Simulation summary

A (110) slab of tetragonal Ba<sub>2</sub>MgAu in #123 (11.4 Å film) was studied in DFT (r2SCAN), where its E<sub>surf</sub> equals 0.42 J/m^2.
Within MACE-MPA-0+D3(BJ) (machine-learned potential), a two-dimensional (2D) nanosheet of orthorhombic YTeBr in #59 (2 layers) is found to have a cleaving energy of 0.20 J/m^2.
When bulk Ga (Cmce) is measured, the band gap is 0 eV (a metal, no gap). A (110) slab of orthorhombic Ga in #63 (10.5 Å film) was studied in SCAN, where its theoretical band-gap energy equals 0.00 eV.
Pd<sub>Al</sub> (next to 9 Al and 3 Mn) in rhombohedral Mn<sub>5</sub>Al<sub>8</sub> (1 in 16) was studied in DFT (r2SCAN) (remark: doubtful: the run may have ended in a false, metastable or unconverged electronic or spin state), where its substitution energy equals -1.80 eV.
A (001) film of TaNb2 (about 10 Å thick, with Ni for the outermost Nb) was studied in HSE12, where its vacuum work function equals 4.59 eV.
Within HSEsol, a (11-20) slab of rhombohedral NiAg<sub>2</sub>Cu<sub>4</sub> in #160 (6.6 Å film) is found to have a theoretical band-gap energy of 0.00 eV.
B<sub>C</sub> in rhombohedral MgHf<sub>2</sub>C in #160 (1 in 7) was studied in DFT (LDA), where its DOS within ~0.4 eV of E<sub>F</sub> equals 0.669 states/eV per atom.
Within DFT-PBEsol, trigonal Ca<sub>3</sub>Mg<sub>4</sub>Y<sub>2</sub> in #164 is found to have a bulk modulus B<sub>0</sub> of 32 GPa.